{"compound": "IrSe2", "space_group": "Pnma", "method": "r2SCAN+D4", "lattice constant a [Å]": 21.053, "lattice parameter b [Å]": 3.750, "lattice constant c [Å]": 5.955, "expt.": "a = 20.94, b = 3.74, c = 5.93 Å (diffraction, on the paper's own axes)"}
{"compound": "Ca2CuO3", "space_group": "Immm", "method": "optB88-vdW", "C33 [GPa]": 264, "C44 [GPa]": 104, "C66 [GPa]": 38.8}
{"compound": "Li2Mo2O5(SeO3)2", "space_group": "Pmn21", "method": "PBE0", "ΔE_f [eV atom⁻¹]": -1.60}
{"compound": "half-Heusler HfPtSn", "method": "GGA-PBE", "lattice constant a [Å]": 6.387, "expt.": "a = 6.31 Å (diffraction)"}
{"compound": "hexagonal GaS", "method": "optB86b-vdW", "longitudinal sound velocity [km/s]": 4.04, "transverse sound velocity [km/s]": 2.37, "Θ_D [K]": 258, "expt.": "Debye temperature 215 K (hexagonal)"}
{"compound": "BaV2O6·H2O", "space_group": "P212121", "method": "revPBE+D3", "bulk modulus B [GPa]": 34}
{"compound": "gamma-Ge3N4", "space_group": "Fd-3m", "method": "HSEsol", "computed direct gap E_g^dir [eV]": 3.51}
{"compound": "sillenite Bi12GeO20", "method": "r2SCAN+D3", "ΔE_f [eV atom⁻¹]": -1.41}